DFT results

orthorhombic NbTe3 (space group Cmcm, #63) by r2SCAN+rVV10 => cell length a 3.638 angstrom, unit cell dimension b 13.50 angstrom, unit cell dimension c 8.715 angstrom, ρ_calc 7.380 g/cm³, avg. NN distance rNN 2.838 angstrom
orthorhombic B6NP5 (space group Pmm2, #25), (001) plane strained biaxially by +3% by DFT-HSE06 => cell length a 3.197 angstrom, unit cell dimension b 9.601 angstrom, unit cell dimension c 4.309 angstrom, ρ_calc 2.935 g/cm³, avg. NN distance rNN 1.854 angstrom, distance from boron to the closest atom in its first coordination shell 1.612 angstrom
Ru2RhAl3 (space group P4/mmm) by DFT-r2SCAN => cell length a 2.977 angstrom, unit cell dimension c 8.963 angstrom, ρ_calc 8.070 g/cm³, avg. NN distance rNN 2.570 angstrom
brownmillerite Sr2In2O5 (space group Ima2, #46), -1.5% axial strain in the [010] direction by DFT-HSE06 => cell length a 15.96 angstrom, unit cell dimension b 5.982 angstrom, unit cell dimension c 5.864 angstrom, ρ_calc 5.753 g/cm³, avg. NN distance rNN 2.157 angstrom, distance from indium to the closest atom in its first coordination shell 2.022 angstrom [experimental value: Sr2In2O5 (Ima2): a = 15.84, b = 6.049, c = 5.81 Å (diffraction, on the paper's own axes)]
monoclinic Co2NiCu3Sn2 (space group Pm, #6), -0.5% axial strain in the [001] direction by DFT-PBEsol => cell length a 4.646 angstrom, unit cell dimension b 4.226 angstrom, unit cell dimension c 5.289 angstrom, ρ_calc 9.667 g/cm³, avg. NN distance rNN 2.548 angstrom, distance from cobalt to the closest atom in its first coordination shell 2.520 angstrom
Ta2Nb2Ru5Co (space group Cm), Cm order with 60% unlike pairs by DFT-r2SCAN => cell length a 14.22 angstrom, unit cell dimension b 4.205 angstrom, unit cell dimension c 5.359 angstrom, ρ_calc 12.29 g/cm³, avg. NN distance rNN 2.604 angstrom
triclinic PtCu4Ni2 (space group P-1, #2) by DFT-r2SCAN => cell length a 4.410 angstrom, unit cell dimension b 4.422 angstrom, unit cell dimension c 4.425 angstrom, ρ_calc 11.44 g/cm³, avg. NN distance rNN 2.498 angstrom
triclinic C6H6N4O2 (space group P-1, #2) by HSE06+D3 => cell length a 5.023 angstrom, unit cell dimension b 7.029 angstrom, unit cell dimension c 10.09 angstrom, ρ_calc 1.663 g/cm³, avg. NN distance rNN 1.150 angstrom, distance from nitrogen to the closest atom in its first coordination shell 1.011 angstrom [experimental value: a = 5.025, b = 7.098, c = 10.12 Å (single crystal, 153 K, single-crystal diffraction, on the paper's own axes)]
monoclinic K2PdHg2Cl8 (space group C2/m, #12), (100) plane strained biaxially by +3% by DFT-HSE06 => cell length a 11.20 angstrom, unit cell dimension b 7.120 angstrom, unit cell dimension c 10.44 angstrom, ρ_calc 3.592 g/cm³, avg. NN distance rNN 2.461 angstrom, distance from potassium to the closest atom in its first coordination shell 3.295 angstrom
trigonal Ba3Nb2TiO9 (space group P-3m1, #164), at a pressure of 20 GPa by DFT-r2SCAN => cell length a 5.580 angstrom, unit cell dimension c 6.838 angstrom, ρ_calc 7.112 g/cm³, avg. NN distance rNN 2.129 angstrom, distance from oxygen to the closest atom in its first coordination shell 1.953 angstrom, d_max from O to its first coordination shell 1.993 angstrom
Hf2TlC MAX phase, -1.5% axial strain in the [0001] direction by DFT-r2SCAN => cell length a 3.339 angstrom, unit cell dimension c 14.51 angstrom, ρ_calc 13.60 g/cm³, avg. NN distance rNN 2.476 angstrom, distance from hafnium to the closest atom in its first coordination shell 2.267 angstrom, d_max from Hf to its first coordination shell 2.267 angstrom [experimental value: unstrained Hf2TlC (M2AX (211 MAX phase), P63/mmc): density = 13.65 g/cm³ (theoretical density from lattice parameters); unstrained Hf2TlC (MAX phase, P63/mmc): a = 3.32, c = 14.62 Å]
triclinic Na2Ba2UO2S4 (space group P-1, #2) by DFT-HSE06 => cell length a 6.367 angstrom, unit cell dimension b 6.794 angstrom, unit cell dimension c 6.820 angstrom, ρ_calc 4.624 g/cm³, avg. NN distance rNN 2.443 angstrom, distance from oxygen to the closest atom in its first coordination shell 1.851 angstrom
cubic PbH4 (space group I-43m, #217) by HSE06+D3 (remark: doubtful: two programs disagree under rev-vdW-DF2) => cell length a 5.741 angstrom
rhombohedral Pb2Hg2S3Te (space group R3m, #160) by DFT-r2SCAN => cell length a 4.265 angstrom, unit cell dimension c 49.55 angstrom, ρ_calc 6.633 g/cm³, avg. NN distance rNN 2.718 angstrom
tetragonal CuInSn (space group P4mm, #99), at a pressure of 4 GPa by DFT-PBEsol => cell length a 3.126 angstrom, unit cell dimension c 11.79 angstrom, ρ_calc 8.563 g/cm³, avg. NN distance rNN 2.842 angstrom, distance from copper to the closest atom in its first coordination shell 2.762 angstrom, d_max from Cu to its first coordination shell 3.564 angstrom
SnSi7C2Ge6 (space group R3m), +1.6% biaxial strain in the (0001) plane by DFT-r2SCAN => cell length a 3.845 angstrom, unit cell dimension c 73.97 angstrom, ρ_calc 4.077 g/cm³, avg. NN distance rNN 2.244 angstrom, distance from germanium to the closest atom in its first coordination shell 2.367 angstrom, d_max from Ge to its first coordination shell 2.646 angstrom
rhombohedral Ti2NbCo6Ni3 (space group R3m, #160), (11-20) plane strained biaxially by -0.5% by DFT-r2SCAN => cell length a 5.061 angstrom, unit cell dimension c 18.35 angstrom, ρ_calc 8.755 g/cm³, avg. NN distance rNN 2.436 angstrom, distance from titanium to the closest atom in its first coordination shell 2.469 angstrom, d_max from Ti to its first coordination shell 2.595 angstrom
orthorhombic Ta3Au (space group Cmmm, #65), at a pressure of 8 GPa by DFT-r2SCAN => cell length a 3.450 angstrom, unit cell dimension b 4.374 angstrom, unit cell dimension c 9.042 angstrom, ρ_calc 18.01 g/cm³, avg. NN distance rNN 2.785 angstrom, average distance from the Au site to its 14 nearest neighbors 2.994 angstrom
monoclinic W4Te7Se (space group Cm, #8) by r2SCAN+rVV10 => cell length a 28.97 angstrom, unit cell dimension b 3.514 angstrom, unit cell dimension c 6.083 angstrom, ρ_calc 9.366 g/cm³, avg. NN distance rNN 2.679 angstrom, conventional unit cell angle β 102.1 °
fluorite-type PtSn2 (space group Fm-3m), -0.75% biaxial strain in the (111) plane by DFT-r2SCAN => cell length a 6.474 angstrom, ρ_calc 10.59 g/cm³, avg. NN distance rNN 2.797 angstrom, distance from platinum to the closest atom in its first coordination shell 2.797 angstrom, d_max from Pt to its first coordination shell 2.823 angstrom, strain perpendicular to the (111) plane 1.032 % [experimental value: unstrained PtSn2 (Fm-3m): a = 6.432 Å (polycrystal, Guinier powder XRD)]
triclinic MgCdZnSe2S (space group P1, #1) by DFT-HSE06 => cell length a 5.822 angstrom, unit cell dimension b 5.827 angstrom, unit cell dimension c 9.257 angstrom, ρ_calc 4.368 g/cm³, avg. NN distance rNN 2.471 angstrom
monoclinic Ag3Al5 (space group Cm, #8) by DFT-r2SCAN => cell length a 17.91 angstrom, unit cell dimension b 2.923 angstrom, unit cell dimension c 5.017 angstrom, ρ_calc 5.826 g/cm³, avg. NN distance rNN 2.743 angstrom, conventional unit cell angle β 95.38 °
Mo3Ru3Ga2 (space group R3m) by DFT-r2SCAN => cell length a 4.337 angstrom, unit cell dimension c 21.25 angstrom, ρ_calc 10.52 g/cm³, avg. NN distance rNN 2.626 angstrom, distance from molybdenum to the closest atom in its first coordination shell 2.601 angstrom, d_max from Mo to its first coordination shell 2.703 angstrom
monoclinic Zr2IrNiGe4 (space group Pm, #6), +3% axial strain in the [001] direction by DFT-r2SCAN => cell length a 5.790 angstrom, unit cell dimension b 3.702 angstrom, unit cell dimension c 6.493 angstrom, ρ_calc 8.635 g/cm³, avg. NN distance rNN 2.511 angstrom, distance from nickel to the closest atom in its first coordination shell 2.419 angstrom